First-principles data

α-copper(I) tetrabromoaluminate(101) surface, 5.0 Å thick film by HSE12 => theoretical band gap 5.01 eV [experiment: bulk CuAlBr4 (P-42c): optical gap 4.39 eV (powder, diffuse reflectance onset)]
Sc5Se4S [I4/m], Te substituting for Se, 1 in 12 by r2SCAN meta-GGA => density of states within about 0.4 eV of the Fermi energy 0.493 states/eV per atom
Ba$_{4}$Ca$_{3}$Mg [P4/mmm], neutral hydrogen at an interstitial site (H$_{\mathrm{i}}$), 32-atom simulation cell by DFT (PBEsol) => maximum displacement of a host atom from its unrelaxed position 0.147 Å
LaPdSn [P-62m], (10-10) surface, 6.6 Å film by rev-vdW-DF2 => E$_{vac}$ − E$_{F}$ 2.93 eV
In$_{2}$AlP$_{3}$ [P3m1], substitutional magnesium impurity at the indium site (MgIn) (site 3 of 4), substitution level 1/16 by r²SCAN0 => theoretical energy of the lowest unoccupied state relative to the highest occupied state 0.000 eV
Hf2Ta2C3 [R3m] by DFT (PBEsol) => frequency of the lowest Γ-point optical mode (negative values denote imaginary frequencies) 69.31 cm⁻¹
CdInSbS [R3m] by DFT (PBEsol) (remark: without LO-TO splitting) => highest optical phonon frequency at Γ 266 cm⁻¹
Zn4S3Te [R3m], neutral Zn vacancy (site 4 of 4), 32-atom cell by r²SCAN+D4 (remark: doubtful) => M$_{tot}$ per cell 0.222 μ_B, largest single-site spin moment (m$_{max}$) 0.079 μ_B
Cd$_{2}$HgS$_{2}$Se(100) surface [Cmc2$_{1}$], 12.6 Å thick film by DFT-LDA => ionisation energy 5.81 eV
Fe4GaGe3 [R3], neutral Fe vacancy (next to 6 Fe, 2 Ga and 5 Ge), 32-atom cell, from the pure elements by DFT (PBEsol) => formation enthalpy 0.83 eV
SrAu$_{2}$SiSe$_{4}$(010) surface [I222], 19.3 Å thick film by HSE06 hybrid DFT => theoretical band gap 2.05 eV
Sc$_{2}$Pd$_{2}$Ge(110) surface [C2/c], 9.5 Å thick film by r²SCAN+D3(BJ)+SOC (remark: doubtful: it includes the strain energy of another functional's geometry) => surface energy σ 1.90 J/m2
Al$_{8}$PAs$_{3}$Sb$_{4}$ [Pm], substitutional zinc impurity at the aluminum site (ZnAl) (site 7 of 8), substitution level 1/16 by r2SCAN meta-GGA => lattice parameter a 7.300 Å, b-axis lattice constant 4.081 Å, lattice constant c 13.70 Å, mean distance between the dopant and its 4 nearest neighbours 2.556 Å, relative change in volume per atom -0.591 %
Ba$_{5}$Ta$_{4}$O$_{15}$ [P$\bar{3}$m1], substitutional indium impurity at the tantalum site (InTa) (3-fold site), substitution level 1/4 by DFT (PBEsol) => energy of substitution 9.22 eV
Nb$_{2}$CrRuN$_{2}$(110) surface [P4mm], 8.5 Å thick film by HSE06 hybrid DFT => E$_{vac}$ − E$_{F}$ 3.69 eV
Mn$_{2}$Fe$_{3}$Co$_{2}$, slab cut parallel to the (110) plane, roughly 11 angstroms thick, using the ordered phase's crystallographic axes, outermost cobalt atoms replaced by platinum by DFT (PBEsol) (remark: doubtful: the cells may be in different spin or electronic states, so their differences needn't come from the stated change) => total magnetic moment per atom 1.32 μ_B/atom
Ta$_{7}$Mo(100) surface [I4/mmm], 4.6 Å thick film by r2SCAN meta-GGA => density of states within about 0.2 eV of the Fermi energy 1.330 states/eV per atom
V$_{2}$WSi$_{2}$, slab cut parallel to the (100) plane, roughly 10 angstroms thick, using the ordered phase's crystallographic axes, outermost vanadium atoms replaced by molybdenum by r2SCAN meta-GGA => density of states within about 0.2 eV of the Fermi energy 0.585 states/eV per atom
BaSrLi$_{2}$Bi$_{2}$Te$_{6}$ [Pm] by r2SCAN meta-GGA => conduction-band effective mass 0.23 m_e
SrCa$_{2}$O$_{3}$ [P$\bar{3}$m1] by MACE-MPA-0+D3(BJ) (machine-learned potential) => bulk modulus 106 GPa
Sc$_{4}$IrPt$_{2}$Zn [R$\bar{3}$m], substitutional magnesium impurity at the scandium site (MgSc) (8-fold site), substitution level 1/16 by r²SCAN+SOC => density of states within about 0.4 eV of the Fermi energy 0.442 states/eV per atom
HfGeO4 [I41/a], Ba substituting for Hf, 1 in 4 by MS1 => M$_{tot}$ per cell 2 μ_B, largest single-site spin moment (m$_{max}$) 0.275 μ_B
ZrPt$_{5}$Zn$_{4}$ [P4/mmm], neutral platinum interstitial (Pt$_{\mathrm{i}}$), 40-atom simulation cell, with respect to the elemental phases by GAM (remark: doubtful: it includes the strain energy of another functional's geometry) => formation enthalpy 6.40 eV
ZrS$_{2}$Br$_{2}$ [C2/m], atomically thin sheet, 2L by HISS => theoretical direct band gap 2.893 eV
InAl$_{2}$Sb$_{3}$(010) surface [Cc], 6.7 Å thick film by DFT (PBEsol) => ionisation energy 4.82 eV
KFeSSe [P2], neutral potassium monovacancy (VK) (site 1 of 2), 48-atom simulation cell by MN15 (remark: doubtful: the k-mesh, or the interpolation on it, may be too coarse) => theoretical widest DOS gap near the Fermi level E$_{F}$ 1.880 eV, M$_{tot}$ per cell 1 μ_B
Hf2Nb2CN3 [P2/m], neutral C vacancy, 32-atom cell, from the pure elements by HSE06 hybrid DFT (remark: doubtful: it includes the strain energy of another functional's geometry) => formation enthalpy 1.40 eV
Sc$_{6}$Ge$_{2}$PTe$_{3}$(010) surface [C2/m], 11.8 Å thick film by DFT (PBEsol) => surface energy σ 1.29 J/m2
Hf$_{2}$PdNiSi$_{4}$ [Pm], substitutional germanium impurity at the silicon site (GeSi) (site 4 of 4), substitution level 1/16 by DFT (PBEsol) => density of states within about 0.4 eV of the Fermi energy 0.469 states/eV per atom
ScFe$_{4}$Si$_{2}$(001) surface [P4$_{2}$/mnm], 5.6 Å thick film by HISS (remark: doubtful: it includes the strain energy of another functional's geometry) => surface energy σ 1.49 J/m2
MnP-type nickel germanide by MACE-MPA-0 (machine-learned potential) => heat of formation -0.31 eV atom⁻¹
InGa$_{4}$As$_{4}$Sb(100) surface [Imm2], 4.1 Å thick film by N12 => theoretical direct band gap 1.070 eV